formula  space group  case  theory  remark  result  expt.
Fe2B  I4/mcm  spins ferromagnetic  DFT-LDA  doubtful  net spin moment 0.72 μ_B/atom  Fe2B (CuAl2 type, I4/mcm): saturation moment per atom = 1.27 μB
rutile-type iridium(IV) oxide  -  ε_biax = +1.5% in the (110) plane  GGA-PBE  without LO-TO splitting  highest phonon wavenumber at q = 0 (without LO–TO splitting) 709 cm-1  unstrained IrO2 (rutile, P42/mnm): highest zone-centre phonon = 752 cm⁻¹ (A1g, highest of Raman-active modes only, Raman scattering)
ordered ZnSe0.5Te0.5  #160  under uniaxial strain of +3% in the [0001] direction, other dimensions fixed  r²SCAN  -  mean nearest-neighbour distance 2.533 angstrom; shortest Se nearest-neighbour distance 2.490 angstrom; longest Se bond length in the first coordination shell 2.536 angstrom  -
ordered Sn0.5Ge0.5Se0.5S1.5  #1  -0.5% uniaxial deformation along [001]  GGA-PBEsol  -  m_e* 0.29 mₑ  -
tetragonal zirconium oxide sulfide  #129  -  GGA-PBEsol  -  unit cell dimension a 3.569 angstrom; cell parameter along the c axis 6.329 angstrom; density ρ 5.737 g/cc; mean nearest-neighbour distance 2.357 angstrom; shortest S nearest-neighbour distance 2.719 angstrom; longest S bond length in the first coordination shell 2.988 angstrom  ZrOS (cubic, P213): density = 4.87 g/cm³
CrB-type calcium monosilicide  -  -  PBE+D3(BJ)  -  cell volume per atom 22.8 Å³ per atom  volume = 24.22 Å³/atom (diffraction)
ordered BaAgP0.5As0.5  #187  -  MS2  doubtful: the gap is so narrow that the bands may be crossed or inverted  theoretical VBM–CBM gap 0.05 eV  -
ordered CoGe0.5Si0.5  #4  under uniaxial strain of +2.4% in the [001] direction, other dimensions fixed  GGA-PBEsol  without LO-TO splitting  highest phonon wavenumber at q = 0 (without LO–TO splitting) 408 cm-1  -
MgS2  #166  initial structure: C2/m  PBE+D3(BJ)  -  ΔE (vs. R-3m phase) 0.00 meV/atom  -
ordered Ga0.375Al0.625N  #8  ε_biax = -1.5% in the (001) plane  GGA-PBEsol  -  m_h* (harmonic average over directions) 0.641 mₑ; energy relative to the unstrained structure 6.162 meV/atom; average of the two in-plane principal stresses (tension taken as positive) -6.053 GPa  -
ordered Ba0.5Sr0.5TiO3  #44  -  GGA-PBEsol  -  theoretical VBM–CBM gap 1.96 eV  Ba0.5Sr0.5TiO3 (alloy, Pm-3m): optical gap = 3.2 eV (film, spin-coated at 8000 rpm on Si(100), annealed 850 C, reflectance Tauc plot)
Mg4VN4  #215  ε_biax = -2.4% in the (110) plane  optB88-vdW  -  net spin moment 0.11 μ_B/atom  -
Sn3PtS7Se  R3m  +1% uniaxial strain along [0001]  HSE06@PBE  -  theoretical VBM–CBM gap 1.52 eV  -
alpha-quartz GeO2  P3221  -  GGA-PBE  doubtful  m_h* (harmonic average over directions) 5.120 mₑ  -
ordered ZnSn0.5Ge0.5O3  #12  -2% uniaxial deformation along [001]  r²SCAN  -  energy relative to the unstrained structure 4.100 meV/atom; uniaxial stress (tension positive) -5.494 GPa  -
Fe2Cr2O7  #12  -  PBE+U  -  cell volume per atom 12.1 Å³ per atom  -
elemental silicon  -  P = 1.5 GPa  Tersoff (force field)  -  longitudinal sound velocity v_l (polycrystalline) 8.559 km s⁻¹; S-wave velocity of the polycrystalline material 4.678 km s⁻¹; Debye characteristic temperature from elastic data 574.6 K  Si (Fd-3m) at ambient pressure: longitudinal speed of sound = 9.05 km/s; Si (diamond, Fd-3m) at ambient pressure: transverse speed of sound = 5845 m/s, or 5.845 km/s (298 K), Debye temperature = 658 K (below 4 K)
GeSb2STe3  -  2D sheet, uniaxial strain ε_yy = -1.5%, y in-plane and ⊥ shortest lattice vector  GGA-PBE  doubtful  m_e* 0.11 mₑ  -
zirconium disulphide  -  2D sheet, +2% uniaxial strain along the shortest lattice vector  DFT-LDA  -  energy relative to the unstrained structure 3.153 meV/atom; in-plane uniaxial stress (+ tensile, − compressive) 1.492 N/m  -
CuIn2AsS2  #119  -  PET-MAD-S 1.6 (machine-learned potential)  -  bulk modulus B_0 64 GPa  -
BaGeO2S  #123  -  MACE-MPA-0 (machine-learned potential)  -  isotropic shear modulus μ (Hill approximation) 54.11 GPa; polycrystalline Young's modulus (Hill) 136.8 GPa; C11 150.8 GPa; C12 107.8 GPa; C13 45.38 GPa; C33 175.3 GPa  -
Hf4S3Te3Se2  -  sheet, -2% biaxial strain in its plane  GGA-PBE  -  energy relative to the unstrained structure 7.274 meV/atom; average in-plane stress (tensile positive) -1.347 N/m  -
ordered Na2Se0.25S0.75  #221  -  PET-OMat-S (machine-learned potential)  -  formation enthalpy -1.08 eV/atom  -
ordered Mg0.125Cd0.5Zn0.375O  #6  -2.4% uniaxial deformation along [001]  r²SCAN  -  m_h* (harmonic average over directions) 0.493 mₑ; energy relative to the unstrained structure 2.021 meV/atom; uniaxial stress (tension positive) -1.810 GPa  -